First-principles data

According to LAK, beta-GaN ((110) plane strained biaxially by +3%) has a calculated lowest direct band-gap energy E_dir of 1.808 eV. Experiment gives unstrained GaN (cubic, F-43m) a band gap of 3.3 eV.

According to DFT (r2SCAN), HfRu2Ge (Fm-3m) (remark: doubtful: the gap is so narrow that the bands may be crossed or inverted) has a calculated lowest direct band-gap energy E_dir of 0.119 eV.

At the DFT (r2SCAN) level, CaMnSn (P4/nmm, no. 129) shows a unit-cell parameter a of 4.507 Å, a c-axis lattice parameter of 7.425 Å, a volumetric mass density of 4.706 g cm⁻³ and an average nearest-neighbor distance ⟨dNN⟩ of 2.965 Å. Measurements on it find a = 4.484, c = 7.499 Å (diffraction).

At the hybrid DFT (HSE06) level, L12-ordered Fe3Pt ((111) plane strained biaxially by -3%) (remark: doubtful: the cells may be in different spin or electronic states, so their differences needn't come from the stated change) shows an elastic strain energy of -10.23 meV/atom and an average in-plane stress (tensile positive) of -12.67 GPa.

At the DFT-LDA level, L1₂-ordered Pd3Ag (remark: doubtful) shows a mean magnitude of the group velocity on the Fermi surface of 3.042 10⁵ m/s.

According to MVS, GaAl2PBi2 (P3m1) has a density of electronic states g(E) within roughly 0.2 eV on either side of the Fermi level of 0.040 states/eV per atom.

According to OFR2, Rb2TaSI5 (I4mm, no. 107) (remark: doubtful) has a harmonic mean of the directional hole effective masses of 0.792 m_e.

At the DFT (PBEsol) level, RbIn2TlSe4 (P-6m2, no. 187) shows an elastic Debye temperature θD of 195.9 K.

According to DFT (PBEsol), BeCd2Zn2Te5 (R3m, no. 160) has an elastic Debye temperature θD of 200.6 K.

According to DFT (r2SCAN), LiCa2AlO4 (I-42m, no. 121) has a calculated lowest direct band-gap energy E_dir of 4.332 eV.

At the PBEsol0 level, NiCrF6 (R-3, no. 148) (at the lattice parameters of NiMoF6) shows a calculated band gap Eg of 3.43 eV.

At the MS-B86bl level, ZrCuSi2 (P4/nmm, no. 129) shows a formation energy of -0.51 eV per atom.

At the MS-PBEl level, In3AlAs4 (R3m, no. 160) shows an average volume per atom of 27.5 Å^3/atom.

At the MACE-MPA-0 (machine-learned potential) level, ScY3Ag2 (P4/mmm, no. 123) shows a VRH shear modulus G of 25.75 GPa, a Young's modulus E in the Hill approximation of 66.73 GPa, an elastic stiffness coefficient c11 of 85.84 GPa, an elastic stiffness coefficient c12 of 35.09 GPa, an elastic stiffness coefficient c13 of 44.89 GPa and an elastic stiffness coefficient c33 of 68.80 GPa.

At the BEEF-vdW level, HfTi2InB (P4/mmm) (remark: without LO-TO splitting) shows an ω_max(Γ) of 660 cm^-1.

At the rVV10 level, Mg2GeZnO4 (Pmm2, no. 25) (at the lattice parameters of Mg2SnZnO4) shows an average nearest-neighbor distance ⟨dNN⟩ of 2.073 Å and an avg. NN distance at the Ge site (4 neighbors) of 2.189 Å.